Q: What does HSE06+D3(BJ) give for carbon bisulfide (C2/c)?
A: The computed smallest direct gap is 3.748 eV, the shear modulus (Hill average) is 3.10 GPa, the Young's modulus (Hill average) is 7.92 GPa and the Poisson's ratio (Hill average) is 0.276.

Task: estimate the DFT-LDA result for ScSi2 (Cmcm) (+4.5% shear strain between [010] and [100]).
Answer: density of states within about 0.2 eV of the Fermi level 0.371 states/eV per atom, energy relative to the unstrained cell 8.898 meV/atom and shear stress 3.987 GPa

Q: What does PET-OMAD-S (machine-learned potential) give for TaCu6Al5 (Cmmm) (+0.8% biaxial strain in the (001) plane)?
A: The energy relative to the unstrained cell is 0.547 meV/atom and the mean in-plane stress, positive in tension is 0.848 GPa.

Task: estimate the r2SCAN+D3(BJ) result for C8H6N2S6 (P21/c).
Answer: hole mass (harmonic mean over directions) 1.041 m_e

Q: What does MACE-MPA-0 (machine-learned potential) give for VRh2Ga (I4/mmm)?
A: The lowest optical phonon at the zone centre (negative if imaginary) is 116.5 cm⁻¹.

Task: estimate the DFT (PBEsol) result for cobalt metal (P4132) (-4.5% biaxial strain in the (110) plane, other dimensions held) (remark: doubtful).
Answer: energy relative to the unstrained cell 85.82 meV/atom

Task: estimate the HSE12 result for C3H9IGe (P21/m) (on the lattice of C3H9ISn).
Answer: computed smallest direct gap 5.517 eV

Q: What does DFT (PBEsol) give for BaLaNiSbO6 (Cm) (remark: doubtful)?
A: The hole mass (harmonic mean over directions) is 1.715 m_e.

Experiment gives Ga0.2In0.8N (alloy, P63mc) a band gap of 0.98 eV (film, 10 K, photoluminescence).
Task: estimate the HSE06 hybrid DFT result for In4GaN5 (I-4).
Answer: computed smallest direct gap 0.902 eV

Task: estimate the r2SCAN meta-GGA result for KNbO3 (Pm-3m) (+0.5% uniaxial strain along [001]) (remark: doubtful: two programs disagree under PBEsol).
Answer: extinction coefficient at 193 nm 0.323

Task: estimate the DD-PBE0 result for Mg2LaSbO6 (R3).
Answer: computed smallest direct gap 5.777 eV

Q: What does B1WC give for Na2Ta2Se3S (P3m1) (+2% biaxial strain in the (0001) plane)?
A: The computed band gap is 1.1 eV.

Q: What does mBEEF give for Na2LaScTe4 (P2/m)?
A: The energy of formation is -1.4 eV per atom.

Q: What does r2SCAN meta-GGA give for Zr2Ta4Mo2Si3Ge (C2)?
A: The energy of formation is -0.5 eV per atom.

Q: What does r2SCAN-L give for CrMnPt6 (P4/mmm) (+2% biaxial strain in the (110) plane, other dimensions held)?
A: The computed band gap is 0.0 eV.

Task: estimate the DFT (PBEsol) result for FeRh2In (Fm-3m).
Answer: lattice constant a 6.165 Å, density 10.67 g/cm³ and mean distance to the nearest neighbour 2.669 Å

Q: What does HSE06 hybrid DFT give for TiAl3-type Pd3In (-3% biaxial strain in the (001) plane)?
A: The density of states within about 0.2 eV of the Fermi level is 0.300 states/eV per atom and the mean Fermi velocity is 9.001 10⁵ m/s.

Q: What does SevenNet-l3i5 (machine-learned potential) give for SrCuF4 (I41/a)?
A: The shear modulus (Hill average) is 20.72 GPa, the Young's modulus (Hill average) is 55.63 GPa, the elastic constant C11 is 109.6 GPa, the elastic constant C12 is 78.04 GPa, the elastic constant C13 is 42.66 GPa and the elastic constant C33 is 52.82 GPa.

Task: estimate the DFT (PBEsol) result for Nb3V2W3 (Immm).
Answer: density of states within about 0.2 eV of the Fermi level 0.862 states/eV per atom, shear modulus (Hill average) 82.92 GPa, Young's modulus (Hill average) 222.3 GPa, Poisson's ratio (Hill average) 0.340, longitudinal speed of sound in a polycrystal 5.268 km/s and transverse speed of sound in a polycrystal 2.592 km/s

Q: What does r2SCAN-L give for Pt3Cu5 (Cmmm) (remark: doubtful)?
A: The density of states within about 0.2 eV of the Fermi level is 0.543 states/eV per atom.

Task: estimate the MS-B86bl result for BeZn3Se4 (P-43m) (+3% uniaxial strain along [001]).
Answer: volume 22 Å³ per atom

Task: estimate the HSEsol result for BaSrPt2Ge6 (Amm2).
Answer: computed band gap 0.0 eV

Task: estimate the WC result for TaNbN2 (Imm2).
Answer: hole mass (harmonic mean over directions) 0.163 m_e

Task: estimate the DFT (PBEsol) result for Zr3HfCN3 (P4/mmm).
Answer: volume 12 Å³ per atom